Calculated properties

Zn3MgO4 in P-4m2, +4.5% uniaxial strain along [110]
functional: MACE-MPA-0 (machine-learned potential)
remark: without LO-TO splitting
highest phonon wavenumber at q = 0 (without LO–TO splitting): 552 cm^-1

B2 AlNi, +1.6% biaxial strain in the (111) plane
functional: DFT (r2SCAN)
remark: without LO-TO splitting
highest phonon wavenumber at q = 0 (without LO–TO splitting): 319 cm^-1

BAlSb2 in P3m1
functional: DFT (r2SCAN)
remark: without LO-TO splitting
highest phonon wavenumber at q = 0 (without LO–TO splitting): 546 cm^-1

rutile (TiO2)
functional: DFT (PBE)
remark: without LO-TO splitting
highest phonon wavenumber at q = 0 (without LO–TO splitting): 769 cm^-1
measured: highest zone-centre phonon 826 cm⁻¹ (rutile, Raman-active B2g mode)

Ga2AlYN4 in Pm
functional: PET-OMat-S+D3(BJ) (machine-learned potential)
remark: without LO-TO splitting
highest phonon wavenumber at q = 0 (without LO–TO splitting): 717 cm^-1

PtNiSi in Pm
functional: MACE-MPA-0 (machine-learned potential)
remark: without LO-TO splitting
highest phonon wavenumber at q = 0 (without LO–TO splitting): 411 cm^-1

MoMg2P2F in P-6m2
functional: PET-MAD-S 1.6 (machine-learned potential)
remark: without LO-TO splitting
highest phonon wavenumber at q = 0 (without LO–TO splitting): 607 cm^-1

hcp Mg in P63/mmc, +0.75% uniaxial strain along [11-20]
functional: MACE-MPA-0 (machine-learned potential)
remark: without LO-TO splitting
highest phonon wavenumber at q = 0 (without LO–TO splitting): 222 cm^-1
measured: unstrained Mg (hcp, P63/mmc): highest zone-centre phonon 7.23 THz (290 K, Γ3+ mode, from force-constant fit to measured phonon data)

Ca2SbPO6 in Fm-3m, at 4 GPa
functional: DFT (PBE)
remark: without LO-TO splitting
highest phonon wavenumber at q = 0 (without LO–TO splitting): 794 cm^-1

GaLiSe2 in R3m, +1.2% shear strain between [1-100] and [0001]
functional: PET-OMAD-S (machine-learned potential)
remark: without LO-TO splitting
highest phonon wavenumber at q = 0 (without LO–TO splitting): 433 cm^-1

TiZrPbSrO6 in I-4
functional: SevenNet-l3i5 (machine-learned potential)
remark: without LO-TO splitting
highest phonon wavenumber at q = 0 (without LO–TO splitting): 775 cm^-1

Co6PdNi in Pm
functional: EAM (force field)
remark: without LO-TO splitting
highest phonon wavenumber at q = 0 (without LO–TO splitting): 307 cm^-1

ZrZn2In in P4/mmm
functional: DFT (PBEsol)
remark: without LO-TO splitting
highest phonon wavenumber at q = 0 (without LO–TO splitting): 220 cm^-1

MgHg4S5 in I-4m2
functional: DFT (PBEsol)
remark: without LO-TO splitting
highest phonon wavenumber at q = 0 (without LO–TO splitting): 343 cm^-1

ZnTe in F-43m
functional: DFT (PBEsol)
remark: without LO-TO splitting
highest phonon wavenumber at q = 0 (without LO–TO splitting): 184 cm^-1
measured: highest zone-centre phonon 177 cm⁻¹ (zinc blende, single crystal, 300 K, off-resonance Raman)

CoTaZrSi2 in I-4m2
functional: PET-OMat-S (machine-learned potential)
remark: without LO-TO splitting
highest phonon wavenumber at q = 0 (without LO–TO splitting): 502 cm^-1

insizwaite (Bi2Pt)
functional: DFT (PBEsol)
remark: without LO-TO splitting
highest phonon wavenumber at q = 0 (without LO–TO splitting): 145 cm^-1

PbRbCl3 in Pm-3m, at 2 GPa
functional: DFT (PBE)
remark: without LO-TO splitting
highest phonon wavenumber at q = 0 (without LO–TO splitting): 176 cm^-1

hexagonal Na3Sb in P6_3/mmc, +3% uniaxial strain along [1-100]
functional: PET-OMat-S (machine-learned potential)
remark: without LO-TO splitting
highest phonon wavenumber at q = 0 (without LO–TO splitting): 190 cm^-1

MgTe in P6_422
functional: DFT (PBEsol)
remark: without LO-TO splitting
highest phonon wavenumber at q = 0 (without LO–TO splitting): 295 cm^-1

RuAl2 in Fddd, +2% uniaxial strain along [100], other dimensions held
functional: DFT (r2SCAN)
remark: without LO-TO splitting
highest phonon wavenumber at q = 0 (without LO–TO splitting): 462 cm^-1

Al2CuNi in P4/mmm, +0.5% biaxial strain in the (100) plane
functional: MACE-MPA-0 (machine-learned potential)
remark: without LO-TO splitting
highest phonon wavenumber at q = 0 (without LO–TO splitting): 323 cm^-1

zinc-blende InAs in F-43m, +2% uniaxial strain along [111]
functional: PET-MAD-S 1.6+D3(BJ) (machine-learned potential)
remark: without LO-TO splitting
highest phonon wavenumber at q = 0 (without LO–TO splitting): 209 cm^-1
measured: unstrained InAs (zincblende, F-43m): highest zone-centre phonon 217.4 cm⁻¹ (300 K, polarized micro-Raman)

B3AlIn2N6 in P31m
functional: SevenNet-l3i5 (machine-learned potential)
remark: without LO-TO splitting
highest phonon wavenumber at q = 0 (without LO–TO splitting): 1091 cm^-1

MoNi in Pm-3m, on the lattice of NiFe
functional: MACE-MPA-0 (machine-learned potential)
remark: without LO-TO splitting
highest phonon wavenumber at q = 0 (without LO–TO splitting): 221 cm^-1

TeSe in P3_221, -0.8% biaxial strain in the (0001) plane
functional: PET-OMat-S+D3(BJ) (machine-learned potential)
remark: without LO-TO splitting
highest phonon wavenumber at q = 0 (without LO–TO splitting): 181 cm^-1

Zn4HgS5 in R3m
functional: PET-MAD-S 1.6 (machine-learned potential)
remark: without LO-TO splitting
highest phonon wavenumber at q = 0 (without LO–TO splitting): 335 cm^-1

ZnMnOS in P3m1, -2.25% uniaxial strain along [0001]
functional: SevenNet-l3i5 (machine-learned potential)
remark: without LO-TO splitting
highest phonon wavenumber at q = 0 (without LO–TO splitting): 412 cm^-1

Sn2MgSr2BaO8 in P-3m1
functional: DFT (PBE)
remark: without LO-TO splitting
highest phonon wavenumber at q = 0 (without LO–TO splitting): 738 cm^-1

zinc-blende ZnS in F-43m, +3% biaxial strain in the (001) plane
functional: r2SCAN+D3(BJ)
remark: without LO-TO splitting
highest phonon wavenumber at q = 0 (without LO–TO splitting): 274 cm^-1
measured: unstrained ZnS (F-43m): highest zone-centre phonon 278 cm⁻¹ (at 16 K, by Raman scattering)

Zn7S5Se2 in R3m
functional: PET-OMat-S+D3(BJ) (machine-learned potential)
remark: without LO-TO splitting
highest phonon wavenumber at q = 0 (without LO–TO splitting): 336 cm^-1

AsI3 in P-31m
functional: PBE+D3(BJ)
remark: without LO-TO splitting
highest phonon wavenumber at q = 0 (without LO–TO splitting): 199 cm^-1
measured: AsI3 (R-3): highest zone-centre phonon 216 cm⁻¹ (solid-state vibrational spectra)